Simulation summary

| Formula | Symmetry | System | Theory | Volume [Å³/atom] | experimental value |
|---|---|---|---|---|---|
| Bi2Pd | Fm-3m | - | DFT-PBEsol | 25.6 | Bi2Pd (I4/mmm): volume 24.46 Å³/atom (diffraction) |
| Al2RuW | P4/mmm | - | vdW-DF-cx | 14.6 | - |
| orthorhombic copper germanium selenide | - | - | BEEF-vdW | 23.0 | Cu2GeSe3 (Cc): volume 21.48 Å³/atom (293 K, diffraction) |
| La2Au | R-3m | - | DFT-r2SCAN | 33.1 | - |
| BiY6O12 | R-3 | - | r²SCAN+SOC | 13.9 | - |
| Ir4TiHf3 | Imm2 | -1% equibiaxial strain in (100) | MACE-MPA-0 (machine-learned potential) | 16.8 | - |
| In2CuAgS4 | I-4 | external pressure of 4 GPa | PET-MAD-S 1.6 (machine-learned potential) | 21.6 | - |
| PtMoZr2 | Fm-3m | - | TM | 18.1 | - |
| chalcopyrite magnesium germanium diarsenide | - | external pressure of 1.5 GPa | MS-PBEl | 24.6 | - |
| La2InGa | P4/mmm | - | SCAN+rVV10 | 28.5 | - |
| Ga4InP3As2 | Imm2 | - | DFT-HSE06 | 22.4 | - |
| WZrSe2Te2 | P3m1 | - | vdW-DF2 | 29.2 | - |
| ZnAlCu2Mg8 | P422 | uniaxially strained by -1% along [001] | SevenNet-l3i5 (machine-learned potential) | 19.3 | - |
| SrCaSn | F-43m | - | DFT-HSE06 | 39.5 | SrCaSn (Pnma): volume 35.12 Å³/atom (diffraction) |
| RhIrMo2 | P4/mmm | +2.4% equibiaxial strain in (001) | MS2 | 14.9 | - |
| Ga2InSc2N5 | C2/m | - | HISS | 10.6 | - |
| BiAlCa2O6 | I4/m | - | DFT-r2SCAN | 11.8 | - |
| Al4NP3 | Amm2 | external pressure of 8 GPa | DFT-PBEsol | 16.3 | - |
| In3Al2As3Bi2 | R3m | - | DFT-r2SCAN | 29.9 | - |
| InAg2Mg | Fm-3m | - | DFT (LDA) | 17.6 | - |
| Si3Sb4 | P63/m | - | r²SCAN+SOC | 32.4 | - |
| CdZnO2 | I-42d | - | PET-OMat-S (machine-learned potential) | 14.5 | - |
| Sn2CdPbSe4 | P2/m | +1.6% equibiaxial strain in (001) | DFT (LDA) | 25.5 | - |
| polonium(IV) oxide (PoO2) | Fm-3m | +1% equibiaxial strain in (001) | DFT-r2SCAN | 13.7 | unstrained PoO2 (Fm-3m): volume 14.93 Å³/atom (diffraction) |
| Sn2Sc6N | Fm-3m | - | LAK | 20.8 | - |
| Cs2LiNaS2 | C2/m | - | DFT (LDA) | 30.5 | - |
| MgHgTe2 | Amm2 | - | DFT-r2SCAN | 34.6 | - |
| SnHf3O8 | P-43m | - | DFT-PBEsol | 11.0 | - |
| TaCuGe2 | P4/nmm | - | DFT-HSE06 | 15.1 | - |
| Al2In3AsSb4 | R3m | - | PBEsol+D3(BJ) | 30.1 | - |
| Cs2MoOF5 | I4mm | - | DFT-r2SCAN | 21.1 | - |
| PtPd | I41/amd | - | DFT-r2SCAN | 15.1 | - |